{"compound": "tetragonal carbon dioxide", "space_group": "P4₂/mnm", "method": "rVV10", "remark": "without LO-TO splitting", "ω_max(Γ) [cm⁻¹]": 2304, "measured": "CO2 (alpha-CO2 (cubic), Pa-3): highest zone-centre phonon 2344 cm⁻¹ (film, 65 K, infrared transmission spectroscopy)"}
{"compound": "monoclinic ordered RuGe₀.₅Si₀.₅", "space_group": "P2₁", "method": "MACE-MPA-0 (machine-learned potential)", "remark": "without LO-TO splitting", "ω_max(Γ) [cm⁻¹]": 409}
{"compound": "tetragonal Zn₃CuPt₄", "space_group": "I4/mmm", "method": "PET-OMat-S (machine-learned potential)", "remark": "without LO-TO splitting", "ω_max(Γ) [cm⁻¹]": 211}
{"compound": "hexagonal Hf₂CAs", "space_group": "P6₃/mmc", "method": "SevenNet-0 (machine-learned potential)", "remark": "without LO-TO splitting", "ω_max(Γ) [cm⁻¹]": 439}
{"compound": "monoclinic C₂₀H₈Cl₄N₂", "space_group": "P2₁/c", "method": "r²SCAN+D3(BJ)", "remark": "without LO-TO splitting", "ω_max(Γ) [cm⁻¹]": 3222}
{"compound": "cubic PbCaK₂Cl₆", "space_group": "Fm3̄m", "method": "MACE-MPA-0 (machine-learned potential)", "remark": "without LO-TO splitting", "ω_max(Γ) [cm⁻¹]": 260}
{"compound": "CuGa2PS2", "space_group": "I-4m2", "method": "PET-MAD-S 1.6 (machine-learned potential)", "remark": "without LO-TO splitting", "ω_max(Γ) [cm⁻¹]": 372}
{"compound": "Pd2CoIn", "space_group": "P4/mmm", "method": "MACE-MPA-0 (machine-learned potential)", "remark": "without LO-TO splitting", "ω_max(Γ) [cm⁻¹]": 187}